DFT results

Tl24CdZn7Cl40 (space group I-4m2) was studied in HSEsol, where its volume equals 28 Å³ per atom.
Manganese on the zinc site in ZnInAlO4 (space group Cmcm) was studied in the study of a defect in HSE06 (in r²SCAN's lattice), where its defect's donor level by HSE06, below the conduction-band bottom equals 2.25 eV and its defect's deepest level by HSE06, from the nearer band edge equals 1.09 eV.
Sc15In32AlO72 (space group P3) was studied in DFT-r2SCAN, where its formation energy equals -2.5 eV per atom.
Within vdW-DF-cx, ScSe2Br (space group P21/m) is found to have a density of 4.81 g/cm³.
Within DFT-r2SCAN, CaLaGa3O7 (space group P21) is found to have a density of 4.99 g/cm³, an energy above competing phases of -3 meV/atom and a cohesive energy of 5.54 eV/atom.
Within DFT-r2SCAN, RbFe2As2 (space group I4/mmm) is found to have a formation energy of -0.4 eV per atom.
A neutral vacant sulfur site in CuHg2AlS4 (space group I-4) was studied in DFT-r2SCAN, where its change of the net moment by a vacancy equals 0.00 μB.
Ni5Be3 (space group Cmmm) was studied in DFT-r2SCAN, where its bulk modulus equals 206 GPa.
La5Cu6 (space group Cmmm) was studied in DFT-r2SCAN, where its elongation of the equilibrium shape equals 1.08, its flatness of the equilibrium shape equals 1.324, its share of the equilibrium shape on its main form of face equals 41 %, its mean surface energy of the equilibrium shape equals 0.84 J/m², its formation energy of a 5 nm particle equals 0.013 eV per atom and its sphericity of the equilibrium shape equals 0.90.
Within DFT-r2SCAN, melilite-type Ba2CuGe2O7 is found to have a largest atomic moment of 0.68 μB, a magnetisation of 0.00 T and a lead of parallel spins over the best other order of -3 meV per magnetic atom.
Sm3Ga4 (space group Immm) was studied in DFT-r2SCAN, where its volume equals 24 Å³ per atom.
Within DFT-r2SCAN, NaBaAlH6 (space group F-43m) is found to have a calculated band gap of 3.3 eV.
rock-salt ZrN (space group Fm-3m) was studied in r²SCANh, where its calculated band gap equals 0.0 eV. Measurements on it find a band gap of 0 eV (a metal, no gap).
Ba2N (space group R-3m) was studied in r²SCAN+rVV10, where its barrier to sliding equals 0.13 meV/Å² and its barrier to sliding, at the harder gap if there are two equals 0.13 meV/Å².
Within DFT-r2SCAN, Sr3Al3Ge2SbO14 (space group P321) is found to have a volume of 13 Å³ per atom.
Within DFT-r2SCAN, the (105) surface plane of paraelectric SrBi2Ta2O9 (space group I4/mmm) is found to have an ionization energy of 6.5 eV.
Pt2HgPo3 (space group P-3m1) was studied in DFT-r2SCAN, where its density equals 12.33 g/cm³, its energy above competing phases equals 4 meV/atom, its cohesive energy equals 3.31 eV/atom and its states at Fermi level equals 0.23 per eV per atom.
Within DFT-HSE06, BaCaTi2O6 (space group Amm2) is found to have a calculated least direct gap of 4.41 eV and a calculated band gap with spin-orbit coupling of 3.66 eV.
Sc6TeO12 (space group R-3) was studied in DFT-HSE06, where its calculated least direct gap equals 5.40 eV and its calculated band gap with spin-orbit coupling equals 5.41 eV.
Within DFT-r2SCAN, ScSbS3 (space group Pnma) is found to have an electronic permittivity by r2SCAN of 8.08.
Within DFT-r2SCAN, Sr2AgCd (space group Amm2) is found to have a formation energy of -0.3 eV per atom.
The (20-1) surface plane of Sr5La6Nb4O24 (space group C2/c) was studied in DFT-r2SCAN, where its surface energy equals 1.1 J/m².
The (0001) surface plane of Y2PI2 (space group R-3m) was studied in r²SCAN+D4, where its surface energy equals 0.1 J/m².
Within DFT-r2SCAN, the (001) surface of Y2Ti2O5S2 (space group I4/mmm) is found to have an ionization energy of 7.0 eV.
cubic double perovskite Sr2AlNbO6 was studied in G0W0 with spin-orbit coupling, where its calculated band gap equals 5.1 eV.
Within RPBE, the (210) surface plane of TaCoB2 (space group Pnma) (remark: on (210), next to B, Co and Ta) is found to have a barrier to splitting gaseous N2 in RPBE of 0.49 eV and an energy of N2's fragments side by side in RPBE of -0.67 eV.
Hg3Mo2O9 (space group P21/m) was studied in DFT-HSE06, where its magnetic moment equals 0.0 μB per atom.
Within DFT-r2SCAN, Mg2Sn2As3P (space group C2) is found to have a bulk modulus of 55 GPa.
Within r²SCAN+rVV10, the (101) surface plane of Cu2Al2Te3S (space group C2) is found to have an ionization energy of 5.2 eV.
Within HSE06, as a correction to r²SCAN+rVV10, the (110) surface of AgCuInGaTe4 (space group I-4) is found to have an ionisation energy by HSE06 of 5.25 eV and an electron affinity by HSE06 at the most stable face of 3.99 eV.
Tm2InTe (space group Cmcm) was studied in r²SCAN+rVV10, where its shear modulus equals 39 GPa and its Young's modulus equals 98 GPa.
TlNdTe4 (space group P4/nbm) was studied in r²SCAN+rVV10, where its density equals 7.00 g/cm³ and its energy above competing phases equals 13 meV/atom.